Computed values

r²SCAN gives lead tungsten oxide (PbWO₄) [I4₁/amd, No. 141] a magnetic moment of 0.00 Bohr magnetons per atom.
r²SCAN gives W₃Re₂B₂ [C2/c, No. 15] (spin polarisation off) a shear modulus of elasticity of 123 GPa and a modulus of elasticity in tension of 331 GPa.
r2SCAN+U gives RbAgNi₂F₆ [P4/mmm, No. 123] an E_form of -2.24 eV per atom.
GGA-PBE predicts that K2SiH7 [R-3m] has an E_form of -0.13 eV per atom.
r2SCAN+rVV10 predicts that CuCdSCl [P2/m, No. 10] has a V/N of 20.9 Å³/atom.
HSE predicts that Li₂MnTeSe [P4₂mc, No. 105] has a theoretical energy band gap of 2.56 eV.
r2SCANh predicts that barium ferrate(VI) (BaFeO₄) [Pnma, No. 62] has a maximum on-site magnetic moment of 1.36 μ_B, a μ_0M_s of 0.00 T and an energy gain of the FM state over the most stable alternative spin configuration of -5 meV per magnetic atom.
r2SCAN+U fit to orders, Monte Carlo gives SrAg₂MnV₂O₈ [C2/c, No. 15] a TC (energy-mapping method) of 5 K.
GGA-PBE gives GdNiSi₃ [Cmmm, No. 65] a bulk elastic modulus of 117 GPa.
r²SCAN predicts that EuAl2H8 [I4/m] has a theoretical energy band gap of 0.75 eV.
r2SCAN+rVV10 gives CsFeCrF₇ [P2₁, No. 4] an energy separation between spin-up and spin-down conduction band minima of 2.70 eV.
HSE06+D3 predicts that corderoite (Hg₃S₂Cl₂) has a V/N of 25.1 Å³/atom. As measured, it has a volume of 25.52 Å³/atom (diffraction).